Calculated properties

Formula & Symmetry & experimental value & Method & Result \\
\hline
monoclinic Ti12O23(O2) & Cm, no. 8 & - & HSE06 hybrid DFT & computed lowest direct bandgap 3.96 eV \\
orthorhombic aluminum titanium oxide Al2TiO5 & Amm2, no. 38 & - & HSE06 hybrid DFT & computed lowest direct bandgap 5.08 eV \\
cubic calcium cadmium oxide CaCdO2 & Fd-3m, no. 227 & Cd0.5Ca0.5O (alloy, Fm-3m): optical gap = 2.83 eV & HSE06 hybrid DFT & computed lowest direct bandgap 4.00 eV; computed E_g^SOC 3.47 eV \\
ScAlO3 perovskite & Pnma & density = 4.28 g/cm³ (perovskite) & HSE06 hybrid DFT & computed lowest direct bandgap 6.78 eV; ρ_calc 4.30 g/cm^3; signed distance to the hull of all other phases (positive above) 26 meV per atom \\